Calculated properties

Task: estimate the PET-OMat-S (machine-learned potential) result for Ga3AlP4 (Amm2) (+1.5% biaxial strain in the (001) plane).
Answer: average volume per atom 21.2 Å^3/atom

Q: What does GFN1-xTB (tight binding) give for WSe₃ (P4/ncc, tetragonal) (biaxial ε∥ = -1%, (001) plane)?
A: The average volume per atom is 26.1 Å^3/atom.

Q: What does PET-OMAD-S (machine-learned potential) give for WMoCSi (Pmm2) (+1% biaxial strain in the (100) plane)?
A: The average volume per atom is 12.8 Å^3/atom.

Q: What does SevenNet-0 (machine-learned potential) give for Pb₂ZrTiO₆ (Pmm2, orthorhombic) (biaxial ε∥ = -2.25%, (001) plane)?
A: The average volume per atom is 14.7 Å^3/atom.

Task: estimate the r²SCAN+rVV10+SOC result for tetragonal PbTiO₃.
Answer: average volume per atom 12.7 Å^3/atom
When PbTiO3 (P4mm) is measured, the volume is 12.67 Å³/atom (158 K, diffraction).

Task: estimate the PBE result for Cr3Si-type V₃Ge ([001] axis strained uniaxially by +1.5%).
Answer: average volume per atom 13.6 Å^3/atom
As measured, unstrained V3Ge (Pm-3n) has a volume of 13.65 Å³/atom (diffraction).

Task: estimate the PBEsol result for HfTi₃O₈ (C222, orthorhombic) (biaxial ε∥ = +1.5%, (100) plane).
Answer: average volume per atom 12.2 Å^3/atom

Q: What does LDA give for CeRu4P12 (Im-3)?
A: The average volume per atom is 14.9 Å^3/atom.

Task: estimate the PET-OMAD-S+D3(BJ) (machine-learned potential) result for CsSrCl₃ (Cm, monoclinic) ([100] axis strained uniaxially by +0.75%).
Answer: average volume per atom 34.1 Å^3/atom

Task: estimate the MACE-MPA-0 (machine-learned potential) result for MgCdZnO₃ (Imm2, orthorhombic).
Answer: average volume per atom 13.7 Å^3/atom

Q: What does rVV10 give for WNb3Se2Te6 (P3m1)?
A: The average volume per atom is 26.5 Å^3/atom.

Q: What does PBE give for w-BN ([0001] axis strained uniaxially by +1%)?
A: The average volume per atom is 6.0 Å^3/atom.
Experimentally, unstrained BN (F-43m) has a volume of 5.91 Å³/atom (diffraction).

Q: What does PBEsol give for Ge₂ZnO₃ (C2/m, monoclinic)?
A: The average volume per atom is 13.6 Å^3/atom.

Task: estimate the r²SCAN+D4 result for In₂PAs (I4̄2d, tetragonal).
Answer: average volume per atom 26.8 Å^3/atom

Task: estimate the PBEsol result for W₂MoGeSi₅ (I4mm, tetragonal).
Answer: average volume per atom 13.6 Å^3/atom

Task: estimate the PBEsol result for cubic SrVO₃ (magnetic ordering: ferromagnetic).
Answer: average volume per atom 11.1 Å^3/atom
In the lab, SrVO3 (Pm-3m) shows a volume of 11.33 Å³/atom (diffraction).

Task: estimate the LDA result for MgCdF4 (Cmmm) (+1.5% biaxial strain in the (010) plane).
Answer: average volume per atom 13.0 Å^3/atom

Task: estimate the PET-OMat-S (machine-learned potential) result for delafossite AgNiO₂ (R3̄m, rhombohedral) ([112̄0] axis strained uniaxially by -0.8%).
Answer: average volume per atom 12.0 Å^3/atom
In experiments on unstrained AgNiO2 (R-3m), the volume is 11.45 Å³/atom (diffraction).

Q: What does PET-OMat-S (machine-learned potential) give for Co4AlSiO8 (F-43m) (-1.2% uniaxial strain along [111])?
A: The average volume per atom is 9.9 Å^3/atom.

Task: estimate the LDA result for ZrS₂ (P3̄m1, trigonal).
Answer: average volume per atom 20.9 Å^3/atom

Task: estimate the PBEsol+D3(BJ) result for GaBNAs (P6̄m2, hexagonal) (under 2 GPa) (remark: doubtful: it relaxed to a cell whose proportions differ from the given one's by over 8%).
Answer: average volume per atom 15.0 Å^3/atom

Q: What does PBE give for HfMoN₂ (P6̄m2, hexagonal)?
A: The average volume per atom is 10.9 Å^3/atom.

Task: estimate the PET-MAD-S 1.6 (machine-learned potential) result for AlBNP (Cm, monoclinic).
Answer: average volume per atom 11.9 Å^3/atom

Task: estimate the LDA result for CoB (Cmcm, orthorhombic) ([100] axis strained uniaxially by +1.2%).
Answer: average volume per atom 7.5 Å^3/atom
Measurements on unstrained CoB (Pnma) find a volume of 7.86 Å³/atom (diffraction).